Calculated properties

Formula  Space group  Case  Method  Average volume per atom [Å^3/atom]  measured
In4GaP5  R-3m  -  PBEsol  19.5  -
Cu$_{2}$VZrGe$_{4}$  P4mm, no. 99  -  HSE12s  15.1  -
YWN3  C2/m  -  r2SCAN  14.5  -
Ir$_{5}$NiCr$_{2}$  I4/mmm, no. 139  -  r2SCAN+rVV10  13.3  -
Ga$_{5}$Ni$_{2}$Pt$_{2}$Ru  P4mm, no. 99  P = 4 GPa  r2SCAN  13.1  -
HfOI2  R3m  at 1 GPa  PET-OMAD-S+D3(BJ) (machine-learned potential)  21.8  -
CaAs  P-62m  -  r2SCAN  26.5  volume = 26.39 Å³/atom (diffraction)
ordered Ge$_{0.125}$Si$_{0.875}$  R$\bar{3}$m, no. 166  (0001) biaxial strain, ε = +1.6%  LDA  22.1  -